Calculated properties

## NaFeO2 (sodium ferrite) (space group Cc)
r2SCAN+U results
largest site-resolved magnetic moment: 3.70 Bohr magnetons
magnetisation μ0M: 0.00 T
energy change from FM to the most stable non-FM ordering: -273 meV per magnetic atom
measured: NaFeO2 (R-3m): saturation moment per atom = 1.25 μB (in a saturating field, pulsed-field magnetization to 25 T); NaFeO2 (β, Pna21): ordered moment = 4.2 μB (for Fe, 290 K)

## LiGd2MoO6 (space group C2/m)
DFT-r2SCAN results
largest site-resolved magnetic moment: 6.85 Bohr magnetons
magnetisation μ0M: 0.00 T
energy change from FM to the most stable non-FM ordering: -3 meV per magnetic atom

## Os9Al7 (space group Pm-3m)
DFT-r2SCAN results
largest site-resolved magnetic moment: 1.08 Bohr magnetons
magnetisation μ0M: 0.00 T
absolute DOS spin polarization at EF: 0.0 %
energy change from FM to the most stable non-FM ordering: -103 meV per magnetic atom

## Ca2RhRuO6 (space group C2/m)
DFT-r2SCAN results
largest site-resolved magnetic moment: 1.31 Bohr magnetons
magnetisation μ0M: 0.10 T
absolute DOS spin polarization at EF: 98 %
energy change from FM to the most stable non-FM ordering: -51 meV per magnetic atom

## RbPbBiFe2S6 (space group C2/m)
DFT-r2SCAN results
largest site-resolved magnetic moment: 3.47 Bohr magnetons
magnetisation μ0M: 0.00 T
energy change from FM to the most stable non-FM ordering: -409 meV per magnetic atom

## Mn2AlOsO6 (space group R3)
r2SCAN+U results
largest site-resolved magnetic moment: 4.11 Bohr magnetons
magnetisation μ0M: 0.80 T
energy change from FM to the most stable non-FM ordering: -132.3 meV per magnetic atom

## BaZnAl (space group P-6m2)
DFT-r2SCAN results
largest site-resolved magnetic moment: 0.05 Bohr magnetons
magnetisation μ0M: 0.02 T
absolute DOS spin polarization at EF: 37 %
energy change from FM to the most stable non-FM ordering: 3 meV per magnetic atom

## LiMnIO6 (space group R-3)
DFT-r2SCAN results
largest site-resolved magnetic moment: 2.45 Bohr magnetons
magnetisation μ0M: 0.00 T
energy change from FM to the most stable non-FM ordering: -5 meV per magnetic atom

## PaRhP (space group P-3m1)
DFT-r2SCAN results
remark: the magnetic order is undecided
largest site-resolved magnetic moment: 0.36 Bohr magnetons
magnetisation μ0M: 0.08 T
absolute DOS spin polarization at EF: 3 %
energy change from FM to the most stable non-FM ordering: 2 meV per magnetic atom

## Li2Fe3O5 (space group P-1)
DFT-r2SCAN results
largest site-resolved magnetic moment: 3.82 Bohr magnetons
magnetisation μ0M: 1.15 T
absolute DOS spin polarization at EF: 100 %
energy change from FM to the most stable non-FM ordering: -28 meV per magnetic atom

## RbMnCrCl6 (space group R3)
DFT-PBE results
largest site-resolved magnetic moment: 4.22 Bohr magnetons
magnetisation μ0M: 0.40 T
energy change from FM to the most stable non-FM ordering: 27 meV per magnetic atom

## Rb2NaMoCl6 (space group P-6m2)
DFT-r2SCAN results
largest site-resolved magnetic moment: 1.70 Bohr magnetons
magnetisation μ0M: 0.00 T
energy change from FM to the most stable non-FM ordering: -156 meV per magnetic atom

## LaCuO3 (space group R-3c)
r2SCAN+rVV10 results
largest site-resolved magnetic moment: 0.71 Bohr magnetons
magnetisation μ0M: 0.00 T
energy change from FM to the most stable non-FM ordering: -88 meV per magnetic atom

## CuZnTi2O6 (space group Pc)
r2SCAN+U results
remark: the magnetic order is undecided
largest site-resolved magnetic moment: 0.66 Bohr magnetons
magnetisation μ0M: 0.11 T
energy change from FM to the most stable non-FM ordering: -0.1 meV per magnetic atom

## Mn2VO4 (space group Cm)
r2SCAN+U results
largest site-resolved magnetic moment: 4.15 Bohr magnetons
magnetisation μ0M: 0.89 T
energy change from FM to the most stable non-FM ordering: -21 meV per magnetic atom

## Rb4Co3O8 (space group P-4)
r2SCAN+U results
largest site-resolved magnetic moment: 2.87 Bohr magnetons
magnetisation μ0M: 0.00 T
energy change from FM to the most stable non-FM ordering: -287 meV per magnetic atom

## Mn2OF2 (space group I-42d)
r2SCAN+U results
largest site-resolved magnetic moment: 4.11 Bohr magnetons
magnetisation μ0M: 0.00 T
energy change from FM to the most stable non-FM ordering: -87 meV per magnetic atom

## LiLa2RuO6 (space group R-3)
r2SCAN+rVV10 results
largest site-resolved magnetic moment: 1.54 Bohr magnetons
magnetisation μ0M: 0.00 T
energy change from FM to the most stable non-FM ordering: -29 meV per magnetic atom
measured: LiLa2RuO6 (P21/c): ordered moment = 2.2 μB (powder, for Ru, neutron diffraction)

## PaAsTe (space group I4/mmm)
r2SCAN+rVV10 results
largest site-resolved magnetic moment: 0.45 Bohr magnetons
magnetisation μ0M: 0.00 T
absolute DOS spin polarization at EF: 0.0 %
energy change from FM to the most stable non-FM ordering: -8 meV per magnetic atom

## LaGdI5Br (space group P1)
DFT-r2SCAN results
remark: the magnetic order is undecided
largest site-resolved magnetic moment: 6.98 Bohr magnetons
magnetisation μ0M: 0.21 T
energy change from FM to the most stable non-FM ordering: 0.0 meV per magnetic atom

## RbCu2O2F (space group I4_1md)
DFT-r2SCAN results
largest site-resolved magnetic moment: 0.59 Bohr magnetons
magnetisation μ0M: 0.00 T
energy change from FM to the most stable non-FM ordering: -41 meV per magnetic atom

## Mn3Ni2PtAs3 (space group I-4m2)
DFT-r2SCAN results
largest site-resolved magnetic moment: 3.82 Bohr magnetons
magnetisation μ0M: 1.00 T
absolute DOS spin polarization at EF: 68 %
energy change from FM to the most stable non-FM ordering: 47 meV per magnetic atom

## Mn2Ni2GeAs (space group P-4m2)
DFT-r2SCAN results
largest site-resolved magnetic moment: 3.63 Bohr magnetons
magnetisation μ0M: 0.97 T
absolute DOS spin polarization at EF: 44 %
energy change from FM to the most stable non-FM ordering: 170 meV per magnetic atom

## TiCrCo2 (space group Fm-3m)
DFT-PBE results
largest site-resolved magnetic moment: 2.10 Bohr magnetons
magnetisation μ0M: 0.95 T
absolute DOS spin polarization at EF: 75 %
energy change from FM to the most stable non-FM ordering: 69 meV per magnetic atom

## CsCu2F7 (space group Pmma)
DFT-r2SCAN results
largest site-resolved magnetic moment: 1.09 Bohr magnetons
magnetisation μ0M: 0.00 T
energy change from FM to the most stable non-FM ordering: -253 meV per magnetic atom

## Tc4N3 (space group I4/mmm)
DFT-r2SCAN results
largest site-resolved magnetic moment: 0.73 Bohr magnetons
magnetisation μ0M: 0.00 T
absolute DOS spin polarization at EF: 0.0 %
energy change from FM to the most stable non-FM ordering: -26 meV per magnetic atom

## NaCuMn3Se4 (space group Pmn2_1)
DFT-r2SCAN results
largest site-resolved magnetic moment: 4.18 Bohr magnetons
magnetisation μ0M: 0.00 T
energy change from FM to the most stable non-FM ordering: -197 meV per magnetic atom

## CeGdSc2O6 (space group P2_1/m)
r2SCAN+U results
remark: the magnetic order is undecided
largest site-resolved magnetic moment: 6.85 Bohr magnetons
magnetisation μ0M: 0.00 T
energy change from FM to the most stable non-FM ordering: -1 meV per magnetic atom

## CrZn (space group Pm-3m)
DFT-PBE results
largest site-resolved magnetic moment: 3.06 Bohr magnetons
magnetisation μ0M: 0.00 T
absolute DOS spin polarization at EF: 0.0 %
energy change from FM to the most stable non-FM ordering: -242 meV per magnetic atom

## LiMnSiO4 (space group Imma)
DFT-r2SCAN results
largest site-resolved magnetic moment: 3.25 Bohr magnetons
magnetisation μ0M: 0.00 T
energy change from FM to the most stable non-FM ordering: -66 meV per magnetic atom

## Gd3Bi (space group Pm-3m)
DFT-r2SCAN results
largest site-resolved magnetic moment: 7.82 Bohr magnetons
magnetisation μ0M: 2.38 T
absolute DOS spin polarization at EF: 71 %
energy change from FM to the most stable non-FM ordering: 50.6 meV per magnetic atom

## Nb2FeSi2 (space group P4/mbm)
DFT-r2SCAN results
largest site-resolved magnetic moment: 2.80 Bohr magnetons
magnetisation μ0M: 0.00 T
absolute DOS spin polarization at EF: 0.0 %
energy change from FM to the most stable non-FM ordering: -144 meV per magnetic atom